DFT (r2SCAN) gives MgSiO$_3$ post-perovskite (+2.4% uniaxial strain along [100], other dimensions held) (remark: doubtful) a hole effective mass (harmonic mean over directions) of 1.583 m₀.
Experimentally, unstrained NiMoO4 (C2/m) has an ordered moment of 1.45 μB (for Ni, 1.5 K, neutron powder diffraction). hybrid DFT (HSE06) gives α-NiMoO$_4$ (+1.6% biaxial strain in the (001) plane) a hole effective mass (harmonic mean over directions) of 1.363 m₀, a highest spin magnetic moment among all atomic sites of 1.751 μ_B, an energy relative to the unstrained structure of 3.647 meV atom⁻¹ and a mean biaxial stress (tension positive) of 2.881 GPa.
TM predicts that ZrPtO$_4$ (#109) has a hole effective mass (harmonic mean over directions) of 1.576 m₀.
DFT (r2SCAN) gives ScAlN$_2$ (#29) a hole effective mass (harmonic mean over directions) of 0.751 m₀.
rVV10 gives C$_4$Cl$_6$ (#12) a hole effective mass (harmonic mean over directions) of 1.893 m₀.
HSE06+D3(BJ) gives C$_2$H$_{18}$CdN$_2$O$_{12}$S$_2$ (#2) (at 0.5 GPa) (remark: doubtful) a hole effective mass (harmonic mean over directions) of 3.489 m₀.
DFT-LDA gives C$_4$Br$_4$S$_3$ (#2) (+1.5% biaxial strain in the (010) plane, other dimensions held) (remark: doubtful) a hole effective mass (harmonic mean over directions) of 3.468 m₀.
DFT (r2SCAN) gives BaSnSb2O8 (C2/m) (remark: doubtful) a hole effective mass (harmonic mean over directions) of 2.470 m₀.
DFT (PBEsol) predicts that BaCuBiS$_3$ (#11) (-0.75% uniaxial strain along [010]) (remark: doubtful) has a hole effective mass (harmonic mean over directions) of 1.393 m₀.
DFT (PBEsol) predicts that Bi$_2$SSe$_2$ (#12) has a hole effective mass (harmonic mean over directions) of 0.404 m₀.
SCAN+rVV10 predicts that Sr$_2$Nb$_2$O$_7$ (#12) has a hole effective mass (harmonic mean over directions) of 1.992 m₀.
MGGAC gives C$_3$H$_{12}$AlN (#160) (at 3 GPa) (remark: doubtful) a hole effective mass (harmonic mean over directions) of 2.218 m₀.
DFT (PBEsol) gives NaHCl2 (Pnnm) (+4.5% uniaxial strain along [010], other dimensions held) (remark: doubtful) a hole effective mass (harmonic mean over directions) of 1.402 m₀.
DFT (r2SCAN) gives BaPd$_2$S$_4$ (#11) (+0.8% biaxial strain in the (001) plane) a hole effective mass (harmonic mean over directions) of 1.377 m₀, an energy relative to the unstrained structure of 0.625 meV atom⁻¹ and a mean biaxial stress (tension positive) of 0.611 GPa.
DFT (PBEsol) gives YHfTaO$_6$ (#163) (remark: doubtful) a hole effective mass (harmonic mean over directions) of 1.945 m₀.
DFT-LDA predicts that GeS2 (P42/nmc) has a hole effective mass (harmonic mean over directions) of 1.043 m₀.
DFT (r2SCAN) gives SrCaO$_2$ (#166) a hole effective mass (harmonic mean over directions) of 0.881 m₀.
rev-vdW-DF2 predicts that TiSOCl$_6$ (#2) (-3% biaxial strain in the (001) plane, other dimensions held) has a hole effective mass (harmonic mean over directions) of 2.340 m₀, an energy relative to the unstrained structure of 4.983 meV atom⁻¹ and a mean biaxial stress (tension positive) of -0.941 GPa.
mBJ gives Li$_4$Sr$_4$As$_3$P (#6) (at 1 GPa) a hole effective mass (harmonic mean over directions) of 0.425 m₀.
DFT (PBEsol) gives Pb$_2$HfZrO$_6$ (#123) (on the lattice of Pb2HfTiO6) a hole effective mass (harmonic mean over directions) of 0.406 m₀.
rev-vdW-DF2 gives ZrSn$_2$SSe$_5$ (#156) a hole effective mass (harmonic mean over directions) of 0.684 m₀.
DFT (r2SCAN) gives Ag$_3$AsSe$_3$ (#161) (on the lattice of Ag3AsS3) a hole effective mass (harmonic mean over directions) of 0.346 m₀.
DFT (r2SCAN) gives C$_4$H$_6$N$_6$O$_3$ (#15) (+1.2% biaxial strain in the (001) plane) (remark: doubtful) a hole effective mass (harmonic mean over directions) of 4.719 m₀.
DFT (PBEsol) gives Pb4SnSe2Te3 (R-3m) (+2.25% biaxial strain in the (0001) plane, other dimensions held) (remark: doubtful: the gap is so narrow that the bands may be inverted) a hole effective mass (harmonic mean over directions) of 0.101 m₀.